| Formula | Symmetry | Case | Method | Result | experiment |
|---|---|---|---|---|---|
| Ni1 O8 Te3 Zn1 | C2 | - | r2SCAN+rVV10 | volume 14.1 Å³/atom | - |
| La3 O12 Sc5 | Ia-3d | Au_Sc center | r2SCAN, against HSE06's band edges | defect's donor level, below the conduction-band bottom 3.85 eV; defect's acceptor level, above the valence-band top 2.44 eV; defect's deepest level, from the nearer band edge 2.44 eV | - |
| orthorhombic zinc germanium nitride | Pna2_1 | - | r²SCAN | density-of-states mass of the electrons 0.20 mₑ; density-of-states mass of the holes 1.70 mₑ; electrons' least distance to the next band, among the states near their edge 2.44 eV; electron mass in the lightest direction 0.19 mₑ; electron mass in the heaviest direction 0.22 mₑ; distance from the electrons' edge to the other spin's 0.00 eV | - |
| Hf1 Zr3 | P-6m2 | - | r²SCAN | formation energy 0.03 eV/atom | - |
| MgAl2Te4 | I-4 | (211) surface | r²SCAN | surface energy 0.45 J/m2 | - |
| YS2 | P21/c | - | r²SCAN | volume 20.2 Å³/atom | - |
| Pb8Zr5Ti3O24 | I4mm | no spin | r2SCANh | calculated band gap 3.39 eV | - |
| Ag1 Au2 Cu1 | P4/mmm | (102) face | RPBE | adsorption energy of O by RPBE 1.57 eV; adsorption energy of OOH by RPBE 3.94 eV; adsorption energy of O less that of OOH by RPBE -2.36 eV | - |
| strontium orthoborate (Sr3(BO3)2) | R-3c | - | HSE06 | calculated band gap 6.29 eV | - |
| CaInI3 | Cmcm | - | r2SCAN+rVV10 | volume 38.8 Å³/atom | - |
| In1 Nb2 | I4/mmm | (105) face | r²SCAN | work function 4.08 eV | - |
| Mg2Co3O8 | R-3m | - | r²SCAN | bulk modulus 168 GPa | - |
| Ga2 Ge1 Se1 | I-42d | - | rev-vdW-DF2 | formation energy -0.28 eV/atom | - |
| Co | Fm-3m | - | r²SCAN | volume 10.8 Å³/atom | volume 11.17 Å³/atom (diffraction) |
| Cd1 Hg1 Mg2 S4 | I-42m | - | G0W0 from r2SCAN (with r2SCAN's spin-orbit coupling added) | calculated least direct gap by G0W0 with spin-orbit coupling 3.11 eV; calculated excess of the least direct gap over the band gap by G0W0 with spin-orbit coupling 0.00 eV | - |
| Ge1 O3 Tl2 | Cmc2_1 | - | HSE06 | calculated band gap 3.28 eV | - |
| BiSb3Te6 | R-3m | interstitial Cu | the study of a defect (r2SCAN+rVV10, against HSE06's band edges) | defect's formation energy in mid-gap, under the growth that favours it 0.64 eV; interstitial's formation energy in mid-gap, from its element 0.64 eV | - |
| potassium chromite (KCrO2) | P6_3/mmc | - | r2SCAN+U | shear modulus 79 GPa; Young's modulus 196 GPa | - |
| pseudobrookite ferric titanate | - | - | r2SCAN+U | volume 11.5 Å³/atom | volume 11.32 Å³/atom (diffraction) |
| Sn5Se7 | C2/m | - | HSE06 | calculated band gap 0.00 eV | - |
| BiSbSe3 | Pnma | - | G0W0 from r2SCAN (with r2SCAN's spin-orbit coupling added) | calculated least direct gap by G0W0 with spin-orbit coupling 1.03 eV; calculated excess of the least direct gap over the band gap by G0W0 with spin-orbit coupling 0.09 eV | - |
| HfIrCu | Cmcm | (130) surface | BEEF-vdW, on RPBE's structures | adsorption energy of H by BEEF-vdW -0.48 eV | - |
| Bi2 Mg1 O5 | Pbca | - | HSE06 | calculated least direct gap 1.68 eV | - |
| Ca1 Hf1 N2 | R-3m | nonmagnetic calculation | r²SCAN | calculated band gap 0.87 eV | - |